Simulation summary

| Compound | Space group | Case | experiment | Method | Remark | Result |
|---|---|---|---|---|---|---|
| orthorhombic Ge4Ni4Ti3 | Immm | under biaxial strain of +1% in the (001) plane, other dimensions fixed | - | vdW-DF3-opt1 | - | electronic DOS in a window of about ±0.4 eV centered on the Fermi energy 0.620 states/eV per atom; ΔE vs. the undeformed cell 2.892 meV/atom; mean in-plane normal stress in the tension-positive convention 3.742 GPa |
| CoNiAs | P4/nmm | - | - | TPSS | doubtful: it includes the strain energy of another functional's geometry | E − E(P-62m) -58.93 meV/atom |
| naphthalene (C10H8) | - | external pressure of 1.5 GPa | C10H8 (P21/c) at ambient pressure: band gap 5.5 eV (upper end of the quoted range of measured gaps) | PBEsol+D3 | - | calculated band-gap energy 2.88 eV |
| tetragonal ordered HfCuGe0.5Si0.5As | P-4m2 | - | - | r²SCAN | - | elastic modulus C33 185.3 GPa; elastic modulus C44 74.23 GPa; Hill-averaged Poisson ratio 0.255; longitudinal sound speed in the polycrystalline material 4.991 km s⁻¹; transverse acoustic velocity v_T in polycrystalline form 2.862 km s⁻¹; elastic Debye temperature θ_D 374.9 K |
| SnTe2 | P63mc | -3% biaxial strain in the (0001) plane, other dimensions held | - | SCAN | doubtful | electronic DOS in a window of about ±0.2 eV centered on the Fermi energy 0.422 states/eV per atom |
| tetragonal NO2PbTa | P4mm | - | - | WC | - | cell volume per atom 13.5 Å3/atom |
| RuNi3Co2 | P3m1 | - | - | r²SCAN | - | 589 nm reflectivity 70.22 %; refractive index at 589 nm 2.636; extinction coefficient κ (λ = 589 nm) 4.711; refractive index at 193 nm 1.127; extinction coefficient κ (λ = 193 nm) 1.994 |
| trigonal ordered TaSnS3.5Se0.5 | P3m1 | +4.5% shear deformation between [11-20] and [1-100] | - | LDA | - | electronic DOS in a window of about ±0.4 eV centered on the Fermi energy 0.313 states/eV per atom |